DFT results

A free-standing 2D crystal of PbSiSe2Te was studied in DFT-HSE06, where its theoretical energy gap equals 0.0 eV.
Within GW (G₀W₀@PBE), cubic cadmium difluoride (+1% equibiaxial strain in (111)) is found to have a theoretical energy gap of 5.3 eV. Experiment gives unstrained CdF2 (cubic fluorite, Fm-3m) a band gap of 8.0 eV.
Within DFT-PBE, In3AlP2As2 (space group R3m, no. 160) (+1.5% strain applied along the [1-100] axis) is found to have a mean transverse normal strain of -0.378 %.
Within r²SCAN+rVV10, ordered Sn2.5Ge0.5C2 (space group P3m1, no. 156) is found to have a formation enthalpy of 0.7 eV per atom.
Within DFT-PBEsol, lithium tetrathioantimonate (Li3SbS4) (space group I-43m, no. 217) is found to have a directionally averaged hole effective mass (harmonic mean) of 0.669 m_0.
hafnium(IV) silicate (HfSiO4) (space group Fmmm, no. 69) (+2.4% equibiaxial strain in (100)) was studied in DFT (LDA), where its theoretical energy gap equals 4.0 eV. Measurements on unstrained HfSiO4 (amorphous) find a band gap of 6.0 eV.
Within HSEsol, Tl2BiSbSe4 (space group C2/m, no. 12) (under biaxial strain of +2% in the (010) plane, other dimensions fixed) (remark: doubtful: the gap is so narrow that the bands may be crossed or inverted) is found to have a theoretical smallest direct gap of 0.135 eV.
Within DFT (LDA), zinc-blende cadmium(II) sulfide (space group F-43m, no. 216) (+2% equibiaxial strain in (001)) is found to have an energy difference ΔE with respect to the unstrained lattice of 3.008 meV per atom and an average in-plane stress (tensile positive) of 0.984 GPa.
the Ag-Cu-Al compound AgCu2Al (space group Cmmm, no. 65) was studied in DFT-PBE, where its density of electronic states g(E) within roughly 0.2 eV on either side of the Fermi level equals 0.287 states/eV per atom and its average band velocity magnitude at E_F equals 9.752 10⁵ m/s.
Pb2Ti2P3Cl3 (space group P-6m2, no. 187) (at p = 1.5 GPa) was studied in vdW-DF-C09, where its density of electronic states g(E) within roughly 0.2 eV on either side of the Fermi level equals 0.389 states/eV per atom.
Within DFT-PBE, V9Ga10Al2 (space group C2/m) is found to have a formation enthalpy of -0.2 eV per atom.
titanium tungsten vanadium carbide (TiWVC2) (space group R3m, no. 160) (+2.4% equibiaxial strain in (0001)) was studied in DFT (LDA), where its density of electronic states g(E) within roughly 0.2 eV on either side of the Fermi level equals 0.430 states/eV per atom.
cubic perovskite CsCdF3 (space group Pm-3m) (+3.6% uniaxial strain along [001]) was studied in PBE+D3, where its energy difference ΔE with respect to the unstrained lattice equals 5.406 meV per atom and its σ_uniaxial (tensile > 0) equals 2.526 GPa.
Within TPSS, HfWO5 (space group Pmn21) (at 16 GPa) is found to have a mean atomic volume of 13 A^3/atom.
Within DFT-r2SCAN, a free-standing 2D crystal of scandium telluride (ScTe3) (remark: doubtful) is found to have an E_vac − E_F of 5.2 eV.
BP (space group P63/mmc) was studied in GFN1-xTB (tight binding), where its VRH shear modulus G equals 39.03 GPa, its Hill Young's modulus E_H equals 100.1 GPa, its C11 equals 414.6 GPa, its C12 equals 159.8 GPa, its C13 equals 2.52 GPa and its C33 equals 23.45 GPa. When BP (F-43m) is measured, the shear modulus is 136 GPa and the Young's modulus is 324 GPa.
Within DFT-r2SCAN, InGaAl2As2Sb2 (space group Pm, no. 6) (+2.4% equibiaxial strain in (001)) is found to have a mean atomic volume of 28 A^3/atom.
Within DFT-PBE, potassium rubidium sodium selenide (K3RbNa4Se4) (space group P-43m, no. 215) (remark: doubtful: it includes the strain energy of another functional's geometry) is found to have a formation enthalpy of -1.0 eV per atom.
niobium tungsten sulfide (NbW3S8) (space group Pmm2, no. 25) (+1% equibiaxial strain in (010)) was studied in vdW-DF-C09 (remark: doubtful), where its density of electronic states g(E) within roughly 0.4 eV on either side of the Fermi level equals 0.227 states/eV per atom.
Within PET-OMat-S+D3(BJ) (machine-learned potential), HfSSe (space group P2/m) is found to have a lowest Γ-point phonon frequency excluding acoustic modes (imaginary reported as negative) of 60.78 cm^-1.
Within PET-OMat-S (machine-learned potential), NiMoSi (space group P-62m) (at 3 GPa) is found to have a mean atomic volume of 13 A^3/atom.
Within MACE-MPA-0 (machine-learned potential), the Ca-Ga compound CaGa5 (space group F-43m, no. 216) (remark: without LO-TO splitting) is found to have a highest-frequency Γ mode without LO–TO splitting of 208 cm^-1.
titanium(IV) oxide-II was studied in PET-MAD-S 1.6 (machine-learned potential), where its mean atomic volume equals 10 A^3/atom. Experimentally, TiO2 (P42/mnm) has a volume of 10.41 Å³/atom (diffraction).
zirconium molybdenum nitride (ZrMoN2) (space group P-3m1, no. 164) (cell parameters taken from NbMoN2) was studied in DFT-PBEsol, where its theoretical energy gap equals 0.0 eV.
Ga4Al2Sb2PN3 (space group Pm) (+0.8% uniaxial strain along [001]) was studied in MACE-MPA-0 (machine-learned potential), where its mean atomic volume equals 19 A^3/atom.
Within MS2, rock-salt SiC (space group Fm-3m) (remark: doubtful: it includes the strain energy of another functional's geometry) is found to have a ΔE relative to Cm of -121.2 meV per atom.
W3PtS2Se6 (space group P3m1, no. 156) (strained +4.5% in shear between [1-100] and [0001]) was studied in DFT-r2SCAN, where its density of electronic states g(E) within roughly 0.4 eV on either side of the Fermi level equals 0.216 states/eV per atom.
Within DFT (LDA), GaAl3P3As (space group R3m) (+3% uniaxial strain along [0001], other dimensions held) is found to have a directionally averaged hole effective mass (harmonic mean) of 0.280 m_0.
Within PBE+U, barium gadolinium platinum oxide (BaGd2PtO5) (space group P4/mbm, no. 127) is found to have a mean atomic volume of 15 A^3/atom. Experiment gives BaGd2PtO5 (P4/mbm) a volume of 14.40 Å³/atom (diffraction).
Within DFT-PBE, BaSrHfZrO6 (space group P4/nmm, no. 129) (remark: doubtful: it includes the strain energy of another functional's geometry) is found to have a formation enthalpy of -3.3 eV per atom.
calcium zirconium titanium oxide (Ca2ZrTiO6) (space group P4/mmm, no. 123) was studied in LAK, where its theoretical energy gap equals 2.2 eV.
Within bond-order (force field), gallium monoarsenide (GaAs) (-4.5% strain applied along the [111] axis) (remark: without LO-TO splitting) is found to have a highest-frequency Γ mode without LO–TO splitting of 314 cm^-1. In the lab, unstrained GaAs (F-43m) shows a highest zone-centre phonon of 269.1 cm⁻¹ (polycrystal, 295 K, micro-Raman).